Computed values

- Al2SbSe4 (P4/nnc, #126): HSE06+D3 computed band gap 2.72 eV
- Pb2Bi2Te4S (P-3m1): HSE06+D3 computed band gap 0.72 eV
- LuN (Fm-3m, #225): DFT-HSE06 computed band gap 0.85 eV [observed: band gap = 1.55 eV (rock-salt)]
- CsCu2TaSe4 (Ama2, #40): DFT-r2SCAN computed band gap 2.06 eV
- Ag2ZnIn2S5 (Cm, #8): DD-RSH-CAM with spin-orbit coupling computed band gap 1.70 eV
- chromatite (CaCrO4): HSE06 with spin-orbit coupling computed band gap 3.69 eV
- Ca3Ga2O6 (I4/mmm, #139): DFT-HSE06 computed band gap 3.35 eV
- FeCoAl2 (P4/mmm, #123): DFT-PBEsol computed band gap 0.00 eV
- ZrNbO4 (C2/m, #12): r²SCAN+rVV10 computed band gap 0.27 eV
- bixbyite In2O3 (Ia-3): G0W0 with spin-orbit coupling computed band gap 2.85 eV [observed: optical gap = 3.75 eV (undoped)]
- B2 MgO: DFT-HSE06 computed band gap 4.19 eV [observed: MgO (phase not stated): band gap = 7.8 eV (bulk value, approximate)]
- TlCuTiSe3 (Cmcm, #63): DFT-HSE06 computed band gap 0.20 eV
- ilmenite ZnSnO3: DFT-HSE06 computed band gap 3.43 eV [observed: band gap = 3.7 eV (powder, optical absorption)]
- CaPbF6 (Fm-3m, #225): DFT-HSE06 computed band gap 5.96 eV
- Hf2BC (Cmcm, #63): DFT-r2SCAN computed band gap 0.00 eV
- Ru7Ge (Cmmm, #65): DFT-r2SCAN computed band gap 0.00 eV
- BiCuO2 (P21/m): an optimally tuned hybrid with spin-orbit coupling computed band gap 2.13 eV
- Hf3GaO (Cmcm): DFT-PBEsol computed band gap 0.00 eV
- Cu6TaNbS8 (P-4m2): DFT-HSE06 computed band gap 2.68 eV
- Ca5NbN5 (Pbcm, #57): DFT-HSE06 computed band gap 2.52 eV
- CuPN2 (I-42d): DFT-HSE06 computed band gap 3.25 eV
- CdIn2GeAs4 (I-42m, #121): DFT-HSE06 computed band gap 0.47 eV
- Bi2Ge2S5 (Pnma, #62): DFT-HSE06 computed band gap 1.64 eV
- V6AlSn (Pm-3, #200), spin polarisation off: DFT-r2SCAN computed band gap 0.00 eV
- Pd3Bi2S2 (I213): r²SCAN+rVV10 computed band gap 0.00 eV
- CuInSeS (Cc, #9): DFT-r2SCAN computed band gap 0.24 eV [observed: CuInSeS (alloy, I-42d): band gap = 1.2 eV]
- high-pressure clinoenstatite (MgSiO3): DD-r²SCANH computed band gap 8.90 eV [observed: MgSiO3 (enstatite, Pbca): band gap = 8.8 eV (300 K, normal-incidence specular reflectance)]
- Cd2Sn2As3P (C2): r²SCANh computed band gap 0.59 eV
- Ca4Al6O12Te (I-43m): DD-RSH-CAM with spin-orbit coupling computed band gap 5.53 eV
- CaZn2N2 (P-3m1, #164): DFT-HSE06 computed band gap 1.94 eV [observed: band gap = 1.9 eV (crystalline CaZn2N2, powder, 300 K, optical absorption)]
- LiNpSb2 (P4/nmm, #129): DFT-r2SCAN computed band gap 0.00 eV
- zinc-blende ZnTe: DD-RSH-CAM with spin-orbit coupling computed band gap 2.40 eV [observed: band gap = 2.39 eV (2 K)]